Simulation summary

Crystal & Space group & Case & Theory & Remark & Result & experiment \\
\hline
ferric selenite (Fe2(SeO3)3) & P63/m & - & r2SCAN & - & Fe spin magnetic moment ms 3.84 Bohr magnetons & - \\
Fe3Al2Si4 & Cmcm & - & HSE06+D3 & - & Fe spin magnetic moment ms 0.00 Bohr magnetons & - \\
BaFeF4 & Cmc21 & - & PBE & - & Fe spin magnetic moment ms 3.29 Bohr magnetons & ordered moment = 4.2 μB (for Fe) \\
Fe2Ge3 & P-4c2 & - & PBE0 & - & Fe spin magnetic moment ms 2.69 Bohr magnetons & - \\
Sr-122 (SrFe2As2) & I4/mmm & - & vdW-DF2 & - & Fe spin magnetic moment ms 2.24 Bohr magnetons & ordered moment = 0.94 μB (for Fe) \\
XA-type Fe2CoSi & - & - & LAK & - & Fe spin magnetic moment ms 2.97 Bohr magnetons; Co spin magnetic moment ms 1.60 Bohr magnetons & - \\
dicalcium ferrite (Ca2Fe2O5) & Pnma & - & r2SCANh & - & Fe spin magnetic moment ms 3.88 Bohr magnetons & ordered moment = 4.5 μB (for Fe, 4.2 K) \\
L12 FePt3 & - & - & revPBE & - & Fe spin magnetic moment ms 3.36 Bohr magnetons; Pt spin magnetic moment ms 0.00 Bohr magnetons & ordered moment = 3.3 μB (Cu3Au type, for Fe, atomically ordered, neutron diffraction) \\
ErFeO3 orthoferrite & - & - & r2SCAN+D3 & 4f moments left out & Fe spin magnetic moment ms 3.79 Bohr magnetons & ordered moment = 4.6 μB (orthorhombic perovskite, for Fe, neutron diffraction) \\
iron monoaluminide (FeAl) & Pm-3m & - & AM05 & - & Fe spin magnetic moment ms 0.71 Bohr magnetons & ordered moment = 0 μB (for Fe) \\
CdI2-type ferrous iodide & - & cell and atomic positions from r²SCAN+U+rVV10 & r2SCAN with its own U and V & - & Fe spin magnetic moment ms 3.73 Bohr magnetons & ordered moment = 3.7 μB (CdI2 type, for Fe) \\
perovskite dysprosium orthoferrite & - & - & r2SCAN+rVV10 & 4f moments left out & Fe spin magnetic moment ms 3.79 Bohr magnetons & - \\